Simulation summary

formula & symmetry & case & theory & result & lab value \\
\hline
GaZnPS & R3m & - & r²SCAN+rVV10 & lattice thermal conductivity along a at 300 K by the Boltzmann equation in r2SCAN 33.13 W/(m K); lattice thermal conductivity along b at 300 K by the Boltzmann equation in r2SCAN 33.13 W/(m K); lattice thermal conductivity along c at 300 K by the Boltzmann equation in r2SCAN 35.47 W/(m K); free path beyond which half of the heat is carried at 300 K by the Boltzmann equation in r2SCAN 440.4 nm; mean lattice thermal conductivity with one isotope of each element at 300 K by the Boltzmann equation in r2SCAN 35.62 W/(m K); share of the heat-carrying phonons' scattering that is by four-phonon collisions at 300 K by the Boltzmann equation in r2SCAN 11.1 % & - \\
ZnInPS & R3m & - & r2SCAN & density 4.40 g/cm³; energy above competing phases 67 meV/atom; cohesive energy 3.17 eV/atom & - \\
Y$_4$O$_4$S$_3$ & Cm & - & r²SCAN with independent particles and HSE06's gap, at long wavelengths & long-wave birefringence by independent particles 0.549; long-wave refractive index by independent particles 2.33 & - \\
Ca$_4$OF$_6$ & P4$_2$/nmc & - & r2SCAN & calculated least direct gap 5.39 eV & - \\
TiNiF$_6$ & R$\bar{3}$ & - & r²SCAN+U, Reuss's bound at 300 K & Reuss bulk modulus at 300 K by r2SCAN+U 14.4 GPa & - \\
zinc-blende GaP & F-43m & - & first-order quasi-harmonic phonons in HSE06 (with r²SCAN's k-mesh correction) & volume at 300 K with vibrations by HSE06 20.56 Å³ per atom; share of the positive part of the expansion at 300 K that modes with a negative Grüneisen parameter cancel, by HSE06 9 %; thermal expansion along a at 300 K by HSE06 4.9 10⁻⁶/K; thermal expansion along b at 300 K by HSE06 4.9 10⁻⁶/K; thermal expansion along c at 300 K by HSE06 4.9 10⁻⁶/K; lowest thermal expansion in any direction at 300 K by HSE06 4.9 10⁻⁶/K & volume 20.24 Å³/atom (diffraction), linear thermal expansion coefficient 5.3 10⁻⁶/K (cubic), linear thermal expansion coefficient 5.3 10⁻⁶/K (zincblende, single crystal, 300 K, n-type, 1-8e16 cm-3) \\
La4MgMo2O12 & C2/m & - & r2SCAN & shear modulus 46 GPa; Young's modulus 123 GPa & - \\
Al$_8$W$_3$ & C2/m & NM calculation & r2SCAN & density 7.65 g/cm³; cohesive energy 4.88 eV/atom; states at Fermi level 0.37 per eV per atom & - \\